Computed values

1. AgCuIn [I4mm, no. 107]: LDA (VWN) density of states N(E) averaged over approximately EF ± 0.2 eV 0.252 states/eV per atom, average Fermi velocity 11.84 10⁵ m/s
2. K2GeBr4 [C2/m, no. 12], in the K2SnBr4 lattice: DFT-r2SCAN lowest ω_opt(Γ) (< 0 if imaginary) -86.80 cm⁻¹
3. Fr6O2IBr [P-6m2, no. 187]: DFT-PBEsol vL (polycrystal) 1.652 km s⁻¹, transverse wave speed cT in a polycrystalline solid 0.834 km s⁻¹, θD from elastic constants 81.43 K
4. Ag2ScInS4 [I-4], +1.2% shear strain between [001] and [100]: DFT-PBEsol calculated band gap 1.44 eV
5. Cd2ZnO3 [Cc, no. 9]: r²SCAN+D4 calculated min. direct gap 0.221 eV
6. Al5P2AsBi2 [I-4m2, no. 119]: DFT (LDA) (remark: doubtful) hole effective mass mh* harmonically averaged over directions 0.190 m₀
7. rock-salt ScN [Fm-3m]: DFT (LDA) bulk modulus B0 229 GPa; vs expt.: bulk modulus = 221 GPa (powder, synchrotron XRD in a diamond anvil cell to 53.9 GPa)
8. La2Zn2GeSn [P-6m2, no. 187]: DFT-PBEsol mean atomic volume 23.9 A^3/atom
9. HfZr2Al [I4/mmm, no. 139]: r²SCAN+SOC mean atomic volume 20.9 A^3/atom
10. TiPtNi2 [Cmcm, no. 63]: SOGGA11 mean atomic volume 13.5 A^3/atom
11. LuSc2S3 [P-3m1, no. 164]: WC+SOC density of states N(E) averaged over approximately EF ± 0.2 eV 0.493 states/eV per atom
12. Ga3AlP2As2 [R3m, no. 160]: DFT-r2SCAN lattice parameter a 3.934 angstrom, unit-cell edge length c 38.55 angstrom, density 4.319 g/cc, mean nearest-neighbour distance 2.392 angstrom
13. Sc2RuIr [Fm-3m]: DFT-r2SCAN single-crystal elastic constant C44 70.73 GPa, Poisson's ratio (Hill) 0.296, vL (polycrystal) 5.322 km s⁻¹, transverse wave speed cT in a polycrystalline solid 2.864 km s⁻¹, θD from elastic constants 374.2 K
14. HfNb3O6 [R-3, no. 148]: DFT-PBEsol me* 2.40 m₀
15. Sn2PdTeS4Se [P1, no. 1]: r²SCAN+D3(BJ) lowest ω_opt(Γ) (< 0 if imaginary) 63.71 cm⁻¹
16. CuLi [Pm-3m, no. 221], in the PdLi lattice: DFT-HSE06 calculated band gap 0.00 eV
17. ScInS2 [R-3m], -0.5% biaxial strain in the (0001) plane: DFT-PBEsol mean atomic volume 21.4 A^3/atom
18. MgRh3In2 [P-3m1, no. 164]: DFT (LDA) density of states N(E) averaged over approximately EF ± 0.2 eV 0.253 states/eV per atom
19. Rb3KN4F2 [Cm, no. 8]: AM05 (remark: doubtful: it includes the strain energy of another functional's geometry) energy of mixing ΔE_mix (reference states: K2N2F and Rb2N2F, both in space group C2/m) 2.957 meV per atom
20. CuGaSTe [P-3m1, no. 164]: r²SCAN+D3(BJ) mean atomic volume 22.9 A^3/atom
21. KLi2BP2 [I4/mmm, no. 139]: PET-OMat-S (machine-learned potential) single-crystal elastic constant C44 4.83 GPa, Poisson's ratio (Hill) 0.340
22. ReO3-type tungsten trioxide, under +6.75% shear between [001] and [110]: DFT-HSE06 calculated min. direct gap 2.617 eV, energy relative to the unstrained structure 15.12 meV per atom, shear stress 5.321 GPa; vs expt.: unstrained WO3 (P21/c): smallest direct gap = 3.5 eV (direct optical gap, photoelectrochemical)
23. TaP [I41md], -1.6% uniaxial strain along [110]: PET-MAD-S 1.6+D3(BJ) (machine-learned potential) energy relative to the unstrained structure 4.135 meV per atom, uniaxial stress (tension positive) -5.536 GPa
24. MgCdSn2P2As2 [P1, no. 1]: DFT-PBEsol bulk modulus B0 57 GPa
25. MgNa2SiSe4 [I-42m, no. 121]: DFT (LDA) calculated min. direct gap 1.688 eV
26. Ti2GaC [R3m, no. 160]: DFT-HSE06 θD from elastic constants 652.0 K
27. MgCuIn [I4mm, no. 107]: rMS-RPBEl calculated band gap 0.00 eV
28. MnPt3Ga2 [P-3m1, no. 164]: DFT-PBEsol (remark: not the ground state) single-crystal elastic constant C13 127.3 GPa, single-crystal elastic constant C33 267.0 GPa, single-crystal elastic constant C44 29.67 GPa, maximum local spin moment 3.736 Bohr magnetons, Poisson's ratio (Hill) 0.394, vL (polycrystal) 4.084 km s⁻¹
29. Fe2CoGe [P4/mmm, no. 123], (100) in-plane biaxial strain of -0.5%: PET-OMat-S (machine-learned potential) lowest ω_opt(Γ) (< 0 if imaginary) 150.7 cm⁻¹
30. LiSn2I5 [C2, no. 5]: optB88-vdW transverse wave speed cT in a polycrystalline solid 1.256 km s⁻¹, θD from elastic constants 121.0 K
31. Lu3As2Bi [P-3m1]: DFT-PBEsol lowest ω_opt(Γ) (< 0 if imaginary) 69.81 cm⁻¹
32. Co2PtNiAl2 [P4mm, no. 99]: DFT-HSE06 (remark: doubtful: the cell isn't fully relaxed) enthalpy of formation -0.45 eV atom⁻¹